DFT results

Crystal, Space group, Case, lab value, Method, Remark, Result
BaSnCSe, R3m, at 2 GPa, -, DFT-PBE, -, V/N 29.8 Å^3/atom
FeMnPdNi, Pmmm, in the FePtPdNi lattice, -, DFT-PBE, -, average nearest-neighbor distance ⟨d_NN⟩ 2.658 angstrom; average distance from the Mn site to its 12 nearest neighbors 2.684 angstrom
rock-salt InN, Fm3̄m, in the ScN lattice, "unstrained InN (rocksalt, Fm-3m): bulk modulus = 170 GPa", DFT-PBE, -, incompressibility 294 GPa
Mn2ReCSn, P4/mmm, -0.5% biaxial strain in the (001) plane, -, MACE-MPA-0 (machine-learned potential), -, strain-induced change in total energy 0.501 meV per atom; mean in-plane stress (negative in compression) -1.266 GPa
MnCoB₂, Pmn2₁, uniaxial strain ε = -1% along [100], "unstrained Co0.5Mn0.5B (alloy, Pnma): saturation moment per atom = 0.4245 μB (VSM)", DFT (LDA), -, total magnetic moment per atom 0.49 μB per atom
LaYFe₂O₆, P4/mmm, -, -, RPBE, doubtful: it includes the strain energy of another functional's geometry, formation energy from the elements -2.20 eV atom⁻¹
InGe2SbS5, -, "sheet, +3.6% biaxial strain in its plane", -, MACE-MPA-0 (machine-learned potential), -, "strain-induced change in total energy 16.88 meV per atom; average in-plane stress σ_2D (+ tensile, − compressive) 4.929 N/m"
cubic CsSnBr₃, Pm3̄m, uniaxial strain ε = +1% along [110], -, WC, -, calculated electronic band gap 0.56 eV